Simulation summary

Q: What does GGA-PBE give for α-manganous sulfide (under 12 GPa pressure) (remark: not the ground state)?
A: The average volume per atom is 14 Å3/atom.
Experiment gives MnS (Fm-3m) at ambient pressure a volume of 17.82 Å³/atom (diffraction).

Task: estimate the r²SCAN result for orthorhombic TiTaNb₂Co₄ (Amm2).
Answer: average volume per atom 14 Å3/atom